DFT results

When VPtAl2 [P4/mmm] is calculated with GGA-PBEsol, the bulk modulus is 178 GPa.
We ran HSE on titanium monoselenide (TiSe) [P4/mmm] and found that its computed E_gap is 0.00 eV.
We ran rMGGAC on Mn2FePb [F-43m] (remark: not the ground state; doubtful) and found that its DOS within ~0.2 eV of EF is 0.396 states/eV per atom, its mean carrier speed at the Fermi energy is 3.906 10⁵ m/s, its spin polarization near EF is 9.31 % and its maximum spin magnetic moment on a single atom is 3.989 μB.
When Ti₃Si₄C₇ [R3m] is calculated with HSE, the ΔEf is -0.21 eV per atom.
When Al₂GaP₃ [Imm2] (-1% uniaxial strain along [100]) is calculated with PET-OMat-S+D3(BJ) (machine-learned potential), the Tr(κL)/3 at room temperature is 41.03 W/(m·K) and the mean phonon thermal conductivity κph at room temperature, excluding phonon-isotope scattering is 41.96 W/(m·K).
When AlPt₂ [Cmc2₁] is calculated with GGA-PBEsol (remark: without LO-TO splitting), the highest-frequency Γ mode without LO–TO splitting is 356 cm⁻¹.
We ran r²SCAN on ScGe₂NbO₈ [I4̄m2] and found that its lowest optical phonon frequency at Γ (imaginary shown as negative) is 105.4 cm⁻¹, its Tr(κL)/3 at room temperature is 8.985 W/(m·K), its 300 K lattice thermal conductivity (LTC) transverse to the c axis is 8.673 W/(m·K), its lattice thermal conductivity κL along c at room temperature is 9.609 W/(m·K) and its mean phonon thermal conductivity κph at room temperature, excluding phonon-isotope scattering is 9.048 W/(m·K).
When LaMg [P4/nmm] is calculated with WC, the DOS within ~0.2 eV of EF is 1.177 states/eV per atom.
When FeTi₄S₄ [I4/m] is calculated with HSE, the ΔEf is -1.32 eV per atom.
When Au2Cu2Sn [I4mm] is calculated with r²SCAN, the DOS within ~0.2 eV of EF is 0.231 states/eV per atom.
We ran r2SCAN+D3(BJ)-ATM on CdAu₃Sc₄ [R3̄m] (at 3 GPa) and found that its DOS within ~0.2 eV of EF is 0.706 states/eV per atom.
When CdPtSn2O6 [Cmmm] (at 6 GPa) is calculated with GGA-PBEsol, the lowest optical phonon frequency at Γ (imaginary shown as negative) is 71.20 cm⁻¹.
We ran HSE on AlGaAs₂ [Pmm2] and found that its computed Eg (direct) is 2.009 eV.
When GaZnTiHf [I4̄m2] is calculated with DFT-LDA, the ΔEf is -0.37 eV per atom.
We ran HSE on GaInLa [P3m1] and found that its DOS within ~0.2 eV of EF is 0.399 states/eV per atom, its mean carrier speed at the Fermi energy is 6.104 10⁵ m/s, its G_VRH is 45.43 GPa, its Hill-averaged Young's modulus is 108.9 GPa, its elastic stiffness constant C11 is 140.7 GPa and its elastic stiffness constant C12 is 34.62 GPa.
We ran GGA-PBEsol on GaRhRuGe [F4̄3m] and found that its elastic stiffness constant C44 is 58.67 GPa, its ħω_p (directional average) is 3.780 eV, its direction-averaged resistivity scaling figure of merit (ρ0λ) is 22.56 10⁻¹⁶ Ω m², its νH is 0.356, its aggregate compressional wave velocity VP is 5.436 km s⁻¹ and its polycrystalline transverse sound velocity is 2.570 km s⁻¹.
We ran optPBE-vdW on GaCuV₂ [Pmmm] and found that its DOS within ~0.2 eV of EF is 0.902 states/eV per atom and its mean carrier speed at the Fermi energy is 2.898 10⁵ m/s.
We ran PET-OMat-S+D3(BJ) (machine-learned potential) on ZrCu₂Cl₆ [R3̄] and found that its elastic stiffness constant C44 is 6.92 GPa and its νH is 0.306.
We ran PET-OMAD-S (machine-learned potential) on CuPtScMg [F4̄3m] and found that its bulk modulus is 109 GPa.
We ran SG4 on indium monotelluride (InTe) [Immm] and found that its V/N is 28.7 Å^3/atom. Measurements on InTe (Fm-3m) find a volume of 29.22 Å³/atom (diffraction).
We ran DFT-LDA on NbHfS₂Te₂ [P3m1] and found that its DOS within ~0.2 eV of EF is 0.578 states/eV per atom.
We ran PET-MAD-S 1.6 (machine-learned potential) on Ga₄BP₅ [I4̄] and found that its ΔEf is -0.44 eV per atom.
When Zr2MoPt [Fm-3m] is calculated with PET-OMAD-S (machine-learned potential), the aggregate compressional wave velocity VP is 4.788 km s⁻¹, the polycrystalline transverse sound velocity is 2.396 km s⁻¹ and the Debye temperature from elastic constants is 306.5 K.
When Sc₃GeTe₂ [Immm] (on the lattice of Sc3SiTe2) is calculated with r²SCAN (remark: without LO-TO splitting), the highest-frequency Γ mode without LO–TO splitting is 247 cm⁻¹.
We ran EAM (force field) on NiPt2Pd [P4/mmm] (remark: without LO-TO splitting) and found that its highest-frequency Γ mode without LO–TO splitting is 237 cm⁻¹.
When IrBaAs₂ [R3̄m] is calculated with N12 (remark: doubtful: it relaxed to a cell whose proportions differ from the given one's by over 8%), the V/N is 21.7 Å^3/atom.
We ran HSE06+BSE on aluminum tantalate (AlTaO₄) [P2/c] and found that its lowest direct exciton binding energy is 0.769 eV, its lowest optically allowed excitonic transition energy is 4.882 eV and its 589 nm refractive index with excitonic contributions included is 2.190.
When W₂TiTa [Fm3̄m] is calculated with HSE (remark: doubtful: it includes the strain energy of another functional's geometry), the ΔEf is 0.04 eV per atom.
When K2Rb2SSe [P4mm] is calculated with GGA-PBEsol (remark: doubtful), the harmonic mean of the directional hole effective masses is 1.853 mₑ.
When CdI2-type tin diselenide is calculated with DFT-LDA, the V/N is 24.4 Å^3/atom. In the lab, it shows a volume of 25.74 Å³/atom (diffraction).
When AlRhIrMg [F4̄3m] is calculated with WC, the DOS within ~0.2 eV of EF is 0.263 states/eV per atom and the mean carrier speed at the Fermi energy is 9.429 10⁵ m/s.
When CuLuO₂ [P6₃/mmc] (-1.5% biaxial strain in the (10-10) plane) is calculated with GGA-PBEsol, the computed E_gap is 2.53 eV.